Simulation summary

1. NiWO4 [P2/c]: TM (remark: not the ground state) maximum atom-resolved spin moment 1.621 Bohr magnetons [measured: ordered moment 2.25 μB (for Ni, by neutron diffraction, on a single crystal)]
2. CrGa2AlO6 [R3]: r²SCAN+rVV10 maximum atom-resolved spin moment 2.556 Bohr magnetons
3. Cr2Se2ClI [Pmm2], sheet, 1 layer: DFT (LDA) maximum atom-resolved spin moment 3.320 Bohr magnetons
4. Mg2MnI6 [P-31m]: r²SCAN+SOC maximum atom-resolved spin moment 4.473 Bohr magnetons, magnitude of the largest atomic orbital magnetic moment 0.015 Bohr magnetons
5. CoAs2O6 [P-31m], (10-11) slab, d_slab = 9.1 Å: hybrid DFT (HSE06) (remark: not the ground state) maximum atom-resolved spin moment 2.731 Bohr magnetons
6. Ti2NbVO8 [Imm2], (010) slab, d_slab = 9.8 Å: hybrid DFT (HSE06) maximum atom-resolved spin moment 1.565 Bohr magnetons
7. K2NiF4-type Sr2CrO4: hybrid DFT (HSE06) maximum atom-resolved spin moment 2.177 Bohr magnetons
8. NiCl2 [P63mc]: DFT (r2SCAN) maximum atom-resolved spin moment 1.594 Bohr magnetons [measured: NiCl2 (R-3m): ordered moment 2.11 μB (for Ni)]
9. hexagonal Gd2O3, (0001) slab, d_slab = 5.8 Å: DFT (r2SCAN) maximum atom-resolved spin moment 6.752 Bohr magnetons
10. Sr4Cr3O10 [I4/mmm]: hybrid DFT (HSE06) (remark: not the ground state) maximum atom-resolved spin moment 1.812 Bohr magnetons
11. AcCuTeO6 [P312], (11-20) slab, d_slab = 7.8 Å: DFT (PBEsol) maximum atom-resolved spin moment 0.229 Bohr magnetons
12. Cs4RuO4 [C2/m]: r²SCAN+rVV10 maximum atom-resolved spin moment 1.122 Bohr magnetons